Task: estimate the derived from the RPA on the spins' coupling (on r2SCAN+U's orbitals) result for V3LiO3F7 (P1) (remark: too small to rank the orders).
Answer: E_FM − E_AFM for the lowest antiparallel configuration (RPA) 5 meV per magnetic atom

Q: What does r2SCAN+rVV10 give for Ca4Se3Cl2 (C2/m)?
A: The modulus of rigidity is 21 GPa and the E-modulus is 54 GPa.

Q: What does r²SCAN give for Pb2HfTiO6 (I4mm)?
A: The total magnetic moment per atom is 0.00 μB/atom.

Task: estimate the r²SCAN result for Ru2LaSi (Cmcm).
Answer: total magnetic moment per atom 0.00 μB/atom

Q: What does r²SCAN give for Nb2S (C2/m)?
A: The volume per atom is 17.7 Å³ per atom.

Task: estimate the r²SCAN result for triclinic WCuO4.
Answer: volume per atom 11.1 Å³ per atom
Experiment gives WCuO4 (P-1) a volume of 11.02 Å³/atom (diffraction).

Q: What does r2SCAN+rVV10 give for the Bi3TiNd (010) surface (Pbcm)?
A: The work function φ is 4.20 eV.

Task: estimate the the RPA on formation and cohesion (on r2SCAN's orbitals) result for PdFeSr2O6 (R-3).
Answer: RPA atomization energy per atom 4.41 eV/atom and RPA-calculated E_form -1.85 eV/atom

Q: What does r²SCAN give for karrooite (Ti2MgO5) (Cmcm)?
A: The modulus of rigidity is 79 GPa and the E-modulus is 207 GPa.
Experiment gives it a Young's modulus of 250 GPa (298 K).

Q: What does r2SCAN+rVV10 give for Cd3TeS2 (Cc)?
A: The formation energy is -0.68 eV/atom.

Q: What does GGA-PBEsol give for D03 GaFe3?
A: The formation energy is -0.09 eV/atom.

Q: What does r²SCAN give for IrPdO4 (P2/m)?
A: The volume per atom is 10.7 Å³ per atom.